Task: estimate the WC result for NiAu2Zn [Pmmm].
Answer: calculated energy band gap 0.00 eV

Q: What does HSE give for orthorhombic Au2AgZn [Cmmm, orthorhombic]?
A: The calculated energy band gap is 0.00 eV.

Task: estimate the rSCAN result for LiGaSi [P63/mmc].
Answer: calculated energy band gap 0.31 eV

Task: estimate the GGA-PBEsol result for rhombohedral CdZn4Se4Te [R3m, rhombohedral] (external pressure of 0.5 GPa).
Answer: calculated energy band gap 0.00 eV

Q: What does r²SCAN give for In3Al2P4Sb [Imm2] (+1.6% uniaxial strain along [100])?
A: The calculated energy band gap is 1.02 eV.

Q: What does AM05 give for cubic Rb3TeF [Pm-3m, cubic]?
A: The calculated energy band gap is 2.14 eV.

Q: What does r2SCAN+rVV10 give for cubic MoFeCoPb [F-43m, cubic]?
A: The calculated energy band gap is 0.00 eV.

Task: estimate the GGA-PBEsol result for tetragonal LiCu2SbS4 [I-42m, tetragonal] (remark: doubtful: the gap is so narrow that the bands may be crossed or inverted).
Answer: calculated energy band gap 0.09 eV

Task: estimate the HISS result for tetragonal PbGeP2 [I-42d, tetragonal].
Answer: calculated energy band gap 0.27 eV

Q: What does r²SCAN give for hcp Mg (-1.2% strain applied along the [11-20] axis)?
A: The calculated energy band gap is 0.00 eV.
Measurements on unstrained Mg (P63/mmc) find a band gap of 0 eV (a metal, no gap).

Task: estimate the TPSS result for rhombohedral AlBAs2 [R3m, rhombohedral] (+2% biaxial (0001) strain at constant perpendicular cell length).
Answer: calculated energy band gap 0.42 eV

Q: What does HSE give for rhombohedral RbInO2 [R-3m, rhombohedral] (lattice fixed to that of KInO2)?
A: The calculated energy band gap is 4.01 eV.